Calculations on AsK2PSi [Ima2, No. 46] (-0.8% uniaxial strain along [001]) with HSE06 yield a computed Eg^dir of 2.359 eV, a total energy per atom referenced to zero strain of 0.186 meV atom⁻¹ and an applied uniaxial stress (σ > 0 for tension) of -0.240 GPa.

Calculations on Au12Mn3Sc [P4/mmm, No. 123] with r2SCAN (remark: not the ground state) yield a magnetization M of 0.86 μB per atom.

With RPA@r²SCAN, we obtain for Cr3Sn [Pm-3n] a ΔEf of 0.14 eV atom⁻¹.

Calculations on ordered Ta0.5Nb0.5Pd2 [Cmmm, No. 65] (+1% biaxial strain in the (001) plane) with MACE-MPA-0 (machine-learned potential) yield a total energy per atom referenced to zero strain of 4.359 meV atom⁻¹ and an average in-plane normal stress (+ tensile, − compressive) of 4.184 GPa.

Calculations on HfTiZr2O2 [P1] (at 1.5 GPa) with MACE-MPA-0 (machine-learned potential) yield an average volume per atom of 14.9 Å^3/atom.

With PBEsol, we obtain for TiRh6Al5 [Cmmm] a DOS within ~0.4 eV of EF of 0.494 states/eV per atom.

Calculations on TiS2 [P63/mmc] with rev-vdW-DF2 yield a reflectivity R(λ = 589 nm) of 27.72 %, an optical constant n at 589 nm of 2.832, a 589 nm extinction coefficient of 0.994, an optical constant n at 193 nm of 0.995 and a 193 nm extinction coefficient of 1.810. Measurements on TiS2 (P-3m1) find a refractive index of 3.79 (at 589 nm, only one index listed).

Calculations on manganese dicyanamide [P4_2/mnm, No. 136] with PBEsol (remark: not the ground state) yield an average volume per atom of 16.2 Å^3/atom. Experimentally, MnC4N6 (Pnnm) has a volume of 15.41 Å³/atom (diffraction).

Calculations on PbSe4Zn2 [I-42m, No. 121] with ωB97X (remark: doubtful) yield a computed Eg^dir of 5.292 eV.

With HSE06, we obtain for gamma-silicon nitride (-1.5% biaxial strain in the (111) plane) a lattice parameter a of 7.640 Å, a calculated density of 4.180 g/cm^3, an average nearest-neighbor distance of 1.780 Å, a smallest first-neighbour distance of silicon of 1.745 Å, a longest center-to-vertex distance in the Si coordination polyhedron of 1.857 Å and a (111) out-of-plane strain of 0.352 %. In experiments on unstrained Si3N4 (γ, Fd-3m), the density is 3.93 g/cm³ (structural data). In experiments on unstrained Si3N4 (γ, spinel, Fd-3m), a = 7.738 Å.

With AM05, we obtain for Fe2Te3Tl [Cmcm, No. 63] (spins up-up-down-down) a magnetization M of 0.00 μB per atom.

Calculations on Ge3Si3C2 [Pm] (+0.5% biaxial strain in the (001) plane) with r2SCAN yield an average volume per atom of 16.3 Å^3/atom.

With r²SCAN+D3(BJ), we obtain for carbon disulfide [P4_2/mnm, No. 136] a bulk modulus K of 6 GPa.

Calculations on vanadium digermanide [I4/mmm, No. 139] with HSE06 yield a θD^el of 537.2 K.

Calculations on Ga2NSn2Y2 [I4/mmm, No. 139] with PBEsol yield a ΔEf of -0.55 eV atom⁻¹.

With PET-OMat-S (machine-learned potential), we obtain for Sr2AlTaO6 [P4/mmm] (P4/mmm order with 67% unlike pairs) an average volume per atom of 12.3 Å^3/atom.

Calculations on AgF4Y [P4/mmm, No. 123] with RPA@r²SCAN yield a ΔEf of -3.27 eV atom⁻¹.

Calculations on ScCu4Cd [F-43m] with MACE-MPA-0 (machine-learned potential) yield a longitudinal wave velocity of the polycrystalline aggregate of 4.764 km s⁻¹, an aggregate shear-wave velocity VS of 2.534 km s⁻¹ and a θD^el of 343.2 K.

With PET-MAD-S 1.6 (machine-learned potential), we obtain for BeGePSb [Cc] a bulk modulus K of 68 GPa.

With MACE-MPA-0 (machine-learned potential), we obtain for Au2CNRh2Sr4 [I4/mmm, No. 139] a single-crystal elastic constant C44 of 13.34 GPa, a Poisson's ratio (Hill) of 0.300, a longitudinal wave velocity of the polycrystalline aggregate of 3.505 km s⁻¹, an aggregate shear-wave velocity VS of 1.874 km s⁻¹ and a θD^el of 218.8 K.

Calculations on Al6Pt5 [Immm, No. 71] with PBEsol+SOC (remark: doubtful: the average over energy may be far from the value at the Fermi level itself, and can even change the other way) yield a DOS within ~0.4 eV of EF of 0.315 states/eV per atom.

Calculations on CuS2C2O6F6 [P-1] with HLE16 yield a maximum spin magnetic moment on a single atom of 0.565 μB.

Calculations on Fe3AlInSi3 [P-1] (-1% biaxial strain in the (001) plane) with MACE-MPA-0 (machine-learned potential) yield an average volume per atom of 12.7 Å^3/atom.

Calculations on Al4In2P5Sb [P3m1, No. 156] (+0.5% biaxial strain in the (10-10) plane) with N12-SX yield a computed Eg^dir of 1.424 eV.

With r2SCAN, we obtain for ordered SrCaMg0.5Cd0.5P2 [Cm, No. 8] (+1% uniaxial strain along [100]) a computed Eg^dir of 1.720 eV.

With LDA, we obtain for AuHfNi2Zr [Cmmm, No. 65] (+1% biaxial strain in the (001) plane) (remark: doubtful) a DOS within ~0.2 eV of EF of 0.607 states/eV per atom.

With optPBE-vdW, we obtain for C2CoMn [Pm, No. 6] a DOS within ~0.2 eV of EF of 0.668 states/eV per atom, an avg. Fermi velocity vF of 2.507 10⁵ m/s, a spin polarization around the Fermi energy of 32.01 % and a maximum spin magnetic moment on a single atom of 2.084 μB.

With HSE06, we obtain for Cr4RuIr4 [Imm2] a computed electronic band gap of 0.00 eV.

Calculations on C18H12F4 [P-1, No. 2] with HSE06+D3(BJ) yield a ΔEf of -0.23 eV atom⁻¹.

Calculations on HfInZr2 [P4/mmm, No. 123] with r²SCAN+SOC yield a DOS within ~0.2 eV of EF of 0.806 states/eV per atom.

Calculations on Cd4S3Te3Zn2 [Cm, No. 8] (-1% biaxial strain in the (001) plane) with GW (G₀W₀@r²SCAN) yield a computed electronic band gap of 1.13 eV.

Calculations on TiAlCu3 [R3m] (R3m order with 57% unlike pairs) with PBEsol yield an average volume per atom of 13.0 Å^3/atom.